{"compound": "V5CN4", "space_group": "Amm2", "method": "DFT (PBE)", "density [g/cm³]": 6.15, "cohesive energy [eV/atom]": 6.54, "states at Fermi level [per eV per atom]": 0.58}
{"compound": "orthorhombic ZnMnRhO4", "space_group": "#74", "method": "r2SCAN meta-GGA", "net moment [μB/atom]": 0.00}
{"compound": "monoclinic Mn5O9", "space_group": "#10", "method": "r²SCAN+U", "theoretical band gap [eV]": 1.05}
{"compound": "rhombohedral Pb2TiO3(CO3)", "space_group": "#148", "method": "r2SCAN meta-GGA", "net moment [μB/atom]": 0.00}
{"compound": "cubic elpasolite K2NaCrF6", "method": "DFT (PBE)", "theoretical least direct gap [eV]": 2.43}
{"compound": "cubic ScAgSn", "space_group": "#216", "system": "spin polarisation off", "method": "r2SCAN meta-GGA", "shear modulus [GPa]": 41, "Young's modulus [GPa]": 105}
{"compound": "monoclinic CeMg8Al", "space_group": "#12", "method": "DFT (PBE)", "volume [Å³/atom]": 23.2}
{"compound": "cubic Rb2MnPdF6", "space_group": "#225", "system": "element: Pd", "method": "r²SCAN+U+V", "mean U by linear response in r2SCAN [eV]": 4.67, "mean V to the ligands by linear response in r2SCAN [eV]": 1.47}
{"compound": "YCo4Ga", "space_group": "Cmmm", "measured": "YCo4Ga (alloy, P6/mmm): saturation moment per atom 0.7167 μB (4 K, magnetisation to 9 T)", "method": "r2SCAN meta-GGA", "net moment [μB/atom]": 0.00}
{"compound": "triclinic NH2Se2Br2", "space_group": "#2", "method": "r²SCAN+D4", "density [g/cm³]": 3.57}
{"compound": "rhombohedral RbLiLu2O4", "space_group": "#160", "method": "r2SCAN meta-GGA", "net moment [μB/atom]": 0.00}
{"compound": "trigonal LuAuTe2", "space_group": "#156", "method": "r2SCAN meta-GGA", "net moment [μB/atom]": 0.00}
{"compound": "triclinic ferrous pyrophosphate (Fe2P2O7)", "space_group": "#2", "method": "r²SCAN+U", "largest atomic moment [μB]": 3.42, "magnetisation [T]": 0.00, "lead of parallel spins over the best other order [meV per magnetic atom]": -3}
{"compound": "orthorhombic palladium(II) chloride (PdCl2)", "space_group": "#58", "method": "DFT (PBE)", "volume [Å³/atom]": 32.3}
{"compound": "monoclinic Na3Mn2SbO6", "space_group": "#12", "method": "DFT (PBE)", "theoretical band gap [eV]": 0.30}
{"compound": "cubic Fe3TiS4", "space_group": "#215", "method": "r2SCAN meta-GGA", "energy of formation [eV/atom]": -0.77}
{"compound": "RbLuHfO4", "space_group": "Pnma", "method": "HSEsol", "theoretical least direct gap [eV]": 5.48, "density [g/cm³]": 8.45}
{"compound": "monoclinic MnAs2O7", "space_group": "#5", "method": "r2SCAN meta-GGA", "net moment [μB/atom]": 0.00}
{"compound": "hexagonal Ti5In3Ga", "space_group": "#193", "method": "DFT (PBE)", "energy of formation [eV/atom]": -0.20}
{"compound": "orthorhombic LiTaSe3", "space_group": "#62", "system": "spin polarisation off", "method": "r²SCAN+rVV10", "density [g/cm³]": 5.76, "cohesive energy [eV/atom]": 4.58}
{"compound": "tetragonal SmSF", "space_group": "#129", "measured": "volume 17.18 Å³/atom (diffraction)", "method": "DFT (PBE)", "volume [Å³/atom]": 17.5}
{"compound": "GdSnGe", "space_group": "Cmcm", "method": "r2SCAN meta-GGA", "energy of formation [eV/atom]": -0.65}
{"compound": "Na2MnVBr6", "space_group": "R3", "method": "r2SCAN meta-GGA", "largest atomic moment [μB]": 4.50, "magnetisation [T]": 0.09, "lead of parallel spins over the best other order [meV per magnetic atom]": -1.7}
{"compound": "orthorhombic lead hafnate (PbHfO3)", "space_group": "#33", "method": "DFT (PBE)", "density [g/cm³]": 9.97, "energy above competing phases [meV/atom]": 14, "cohesive energy [eV/atom]": 6.25}